{"compound": "CuLaOSe", "space_group": "P4/nmm, no. 129", "system": "-2.4% biaxial strain in the (001) plane, other dimensions held", "method": "DFT-PBEsol", "total energy per atom referenced to zero strain [meV atom⁻¹]": 15.70, "average in-plane stress (tensile positive) [GPa]": -6.188}
{"compound": "Be2HgSTe2", "space_group": "P3m1, no. 156", "method": "PET-OMat-S (machine-learned potential)", "atomic volume [A^3/atom]": 23.7}
{"compound": "WMoCo6", "space_group": "P-6m2", "system": "at 20 GPa", "method": "DFT (r2SCAN)", "total magnetic moment per atom [μB/atom]": 0.29}
{"compound": "AgNaCl2", "space_group": "P4/mmm, no. 123", "system": "+0.8% biaxial strain in the (110) plane", "method": "DFT-PBEsol", "static dielectric constant κ": 10.1}
{"compound": "Ag4NaBr5", "space_group": "C2/m, no. 12", "system": "+2.4% biaxial strain in the (001) plane", "method": "DFT-PBE", "remark": "doubtful", "hole effective mass (harmonic mean over directions) [m_0]": 0.752}
{"compound": "cubic TiBaO3", "space_group": "Pm-3m, no. 221", "system": "+5.4% shear strain between [110] and [001]", "method": "DFT-PBE", "conduction-band effective mass [m_0]": 0.59, "expt.": "unstrained TiBaO3 (P4mm): electron mass = 6.5 m_e"}
{"compound": "HgNa2O2", "space_group": "I4/mmm, no. 139", "system": "+2.4% biaxial strain in the (001) plane", "method": "GLLB-SC", "remark": "doubtful", "hole effective mass (harmonic mean over directions) [m_0]": 3.092}
{"compound": "WO3", "space_group": "P-42_1m, no. 113", "method": "DFT-PBE", "atomic volume [A^3/atom]": 14.3, "expt.": "WO3 (P21/c): volume = 13.24 Å³/atom (diffraction)"}
{"compound": "GeSe2", "space_group": "Fdd2, no. 43", "method": "rev-vdW-DF2", "atomic volume [A^3/atom]": 29.3}
{"compound": "ScLiBa2O4", "space_group": "P4/mmm, no. 123", "method": "DFT-PBEsol", "hole effective mass (harmonic mean over directions) [m_0]": 0.924}
{"compound": "ZrGeO4", "space_group": "Cmmm, no. 65", "system": "on the lattice of ZrSiO4", "method": "DFT-PBE", "hole effective mass (harmonic mean over directions) [m_0]": 1.692}
{"compound": "Bi2NiTe4", "system": "atomically thin sheet", "method": "DFT-PBEsol", "vacuum work function [eV]": 4.34}
{"compound": "ScGe2SbTe5", "space_group": "P3m1, no. 156", "method": "GLLB-SC", "theoretical Eg [eV]": 0.71}
{"compound": "NiSi", "space_group": "Pmmn, no. 59", "system": "+1.2% biaxial strain in the (100) plane", "method": "PET-MAD-S 1.6 (machine-learned potential)", "atomic volume [A^3/atom]": 11.4, "expt.": "unstrained NiSi (Pnma): volume = 12.10 Å³/atom (diffraction)"}
{"compound": "tetragonal perovskite TiPbO3", "method": "DFT-PBE", "remark": "without LO-TO splitting", "ω_max(Γ) [cm⁻¹]": 750, "expt.": "highest zone-centre phonon = 794 cm⁻¹ (tetragonal, single crystal, A1(LO3) mode, Raman)"}
{"compound": "Ge2Au2Te5", "space_group": "P-3m1, no. 164", "method": "rVV10", "atomic volume [A^3/atom]": 27.2}